Simulation summary

In the lab, ZnTe (P63mc) shows a band gap of 2.3 eV (nanostructure, micro-photoluminescence of single nanowires at room temperature). Within PBEsol, wurtzite ZnTe (P63mc) (+0.75% uniaxial strain along [11-20]) is found to have a calculated electronic band gap of 1.24 eV.
ZnInAlS4 (I-4) was studied in HSE06, where its calculated electronic band gap equals 3.30 eV.